DFT-PBEsol gives HMnOI (Pmc2$_{1}$, #26) (-1% isotropic strain within the (010) plane) a volume of 15.7 A^3/atom. DFT-PBEsol predicts that Sc$_{5}$Sb$_{4}$S (I4/m, #87) has a volume of 22.9 A^3/atom. r²SCAN+SOC predicts that Ag$_{6}$Au$_{2}$P (Immm, #71) has a density of states within about 0.2 eV of the Fermi energy of 0.291 states/eV per atom. DFT-PBEsol gives KSmO2 (R-3m) (+0.75% uniaxial strain along [11-20]) a c-axis length of 18.38 angstrom, a ρ of 5.528 g cm⁻³, a mean distance to the closest neighbouring atom of 2.453 angstrom, a smallest first-neighbour distance of potassium of 2.791 angstrom, a longest K–neighbour distance in the first coordination sphere of 2.803 angstrom and a mean transverse strain ε$_{trans}$ of -0.185 %. Experimentally, unstrained KSmO2 (α-NaFeO2 type, R-3m) has a = 3.55, c = 18.55 Å (X-ray powder diffraction) and a density of 5.43 g/cm³ (powder, directly measured, not X-ray density). DFT-r2SCAN predicts that Cu$_{2}$Co$_{2}$MoZr$_{3}$ (P4mm, #99) (at the lattice parameters of Ti$_{3}$MoCo$_{2}$Cu$_{2}$) has a mean distance to the closest neighbouring atom of 2.495 angstrom and a mean Zr-site bond distance (CN = 14) of 2.824 angstrom. GFN1-xTB (tight binding) gives Si (Pm-3m, #221) (+0.75% isotropic strain within the (001) plane) a volume of 17.6 A^3/atom. Experimentally, unstrained Si (Fd-3m) has a volume of 20.02 Å³/atom (diffraction). DFT-HSE06 predicts that ordered Pd$_{2}$AgZn$_{0.5}$Hg$_{0.5}$ (P4/mmm, #123) has a volume of 16.1 A^3/atom. MS1 predicts that LaHfSbO6 (P312) (+1% biaxial strain in the (11-20) plane, other dimensions held) has an onset energy of strong light absorption (abs. coeff. 10/μm) of 4.638 eV, a spectral reflectance at 589 nm of 11.42 %, a refractive index at a wavelength of 589 nm of 2.021, an imaginary refractive index (589 nm) of 0.000, a refractive index at a wavelength of 193 nm of 2.439 and an imaginary refractive index (193 nm) of 0.466. DFT-PBEsol predicts that ordered Hg$_{0.5}$Zn$_{0.5}$Se$_{0.5}$Te$_{0.5}$ (Pmm2, #25) has a volume of 28.2 A^3/atom. DFT-HSE06 gives Al$_{4}$CO$_{4}$ (Cmc2$_{1}$, #36) (ε_[100] = -0.5%, uniaxial) a theoretical band gap of 5.23 eV. DFT-PBEsol predicts that MoV$_{11}$ (Immm, #71) has a density of states within about 0.4 eV of the Fermi energy of 1.505 states/eV per atom. TASK gives MoV$_{2}$O$_{8}$ (Cmm2, #35) (ε_[100] = -1.5%, uniaxial) an average electron effective mass of 1.13 m_e. DFT-PBEsol predicts that ordered Sn$_{0.1}$Si$_{0.4}$Ge$_{0.5}$ (Imm2, #44) has a volume of 22.6 A^3/atom. DFT-r2SCAN gives CsCuBr3 (P63/mmc) a density of states within about 0.2 eV of the Fermi energy of 0.704 states/eV per atom, a spin polarization near the Fermi level of -99.13 % and a maximum local spin moment of 0.486 μ_B. CHGNet 0.3.0 (machine-learned potential) predicts that BeP2 (P21/c) (+0.5% biaxial strain in the (010) plane) has an energy difference ΔE with respect to the unstrained lattice of 0.406 meV per atom and a direction-averaged in-plane stress σ$_{ip}$ (positive for tension) of 0.523 GPa. DFT-PBEsol gives Ga$_{5}$Sb$_{2}$AsTe$_{3}$ (Pmm2, #25) a wavenumber of the lowest-lying optical phonon at the Brillouin zone centre (negative if imaginary) of 27.04 cm-1. DFT-r2SCAN predicts that CrNi5C2N2 (Cm) (at 1.5 GPa) has a length of lattice vector a of 9.535 angstrom, a unit-cell edge length b of 2.707 angstrom, a c-axis length of 6.725 angstrom, a ρ of 7.631 g cm⁻³, a mean distance to the closest neighbouring atom of 1.932 angstrom and a smallest first-neighbour distance of nitrogen of 1.899 angstrom. DFT-HSE06 predicts that CoRb$_{2}$F$_{4}$ (I4/mmm, #139) (ε_[110] = -1%, uniaxial) has a maximum local spin moment of 2.787 μ_B. SevenNet-l3i5 (machine-learned potential) predicts that 4H-ZnS (ε_[0001] = -1%, uniaxial) has an energy difference ΔE with respect to the unstrained lattice of 0.659 meV per atom and a tension-positive uniaxial stress of -1.041 GPa. DFT-HSE06 predicts that WZnCd$_{2}$O$_{6}$ (P2$_{1}$/c, #14) ([001]–[010] shear strain: +3%) has a theoretical smallest valence-to-conduction band gap at the same k-point of 3.986 eV, an energy difference ΔE with respect to the unstrained lattice of 1.996 meV per atom and a shear stress τ of 1.838 GPa. DFT-PBEsol gives Ni$_{4}$Pd$_{3}$Co (P4/mmm, #123) a density of states within about 0.2 eV of the Fermi energy of 1.409 states/eV per atom, a spin polarization near the Fermi level of -73.08 % and a maximum local spin moment of 1.879 μ_B. SOGGA predicts that ZnSnPb$_{2}$S$_{4}$ (P4/mmm, #123) has a volume of 22.9 A^3/atom. DFT-PBEsol predicts that Ag2Zn2AlGaSe6 (P1) (-3% uniaxial strain along [010]) has a volume of 23.4 A^3/atom. HSE06+D3(BJ) gives Te₂SbAsCl₂ (Cm) a wavenumber of the lowest-lying optical phonon at the Brillouin zone centre (negative if imaginary) of 26.19 cm-1. r²SCAN+rVV10 predicts that Y2SSe2 (R3m) has a theoretical band gap of 2.37 eV. PBE0-1/3 predicts that Cd$_{6}$S$_{2}$Se$_{3}$Te (Cm, #8) (+0.8% isotropic strain within the (001) plane) has a theoretical smallest valence-to-conduction band gap at the same k-point of 2.464 eV. GFN1-xTB (tight binding) gives SnNb$_{7}$ (I4/mmm, #139) (+2.4% isotropic strain within the (110) plane) an energy difference ΔE with respect to the unstrained lattice of 6.325 meV per atom and a direction-averaged in-plane stress σ$_{ip}$ (positive for tension) of 2.219 GPa. DFT-PBEsol gives MoSn2 (Fddd) a density of states within about 0.4 eV of the Fermi energy of 0.517 states/eV per atom, an isotropic shear modulus μ (Hill approximation) of 71.60 GPa, an E$_{VRH}$ of 181.5 GPa, a Poisson's ratio (Voigt–Reuss–Hill average) of 0.268, a longitudinal sound velocity v$_{l}$ (polycrystalline) of 4.993 km s⁻¹ and a S-wave velocity of the polycrystalline material of 2.813 km s⁻¹. DD-r²SCANH predicts that γ-TeO$_{2}$ (P2$_{1}$2$_{1}$2$_{1}$, #19) ([010]–[100] shear strain: +6.75%) has a theoretical smallest valence-to-conduction band gap at the same k-point of 5.373 eV. Measurements on unstrained TeO2 (alpha-TeO2 (paratellurite), P41212) find a smallest direct gap of 3.79 eV (powder, diffuse reflectance spectroscopy). PET-OMat-S (machine-learned potential) gives SnB$_{2}$Te$_{4}$ (I422, #97) a C$_{44}$ of 5.37 GPa, a Poisson's ratio (Voigt–Reuss–Hill average) of 0.350, a longitudinal sound velocity v$_{l}$ (polycrystalline) of 3.047 km s⁻¹, a S-wave velocity of the polycrystalline material of 1.462 km s⁻¹ and a Debye temperature from elastic constants of 162.4 K. PET-OMAD-S (machine-learned potential) gives ZnAgSeH (R-3m, #166) a wavenumber of the lowest-lying optical phonon at the Brillouin zone centre (negative if imaginary) of -100.8 cm-1. mBJ gives Pb3CdSe4 (I4/mmm) (at 6 GPa) a theoretical band gap of 0.29 eV.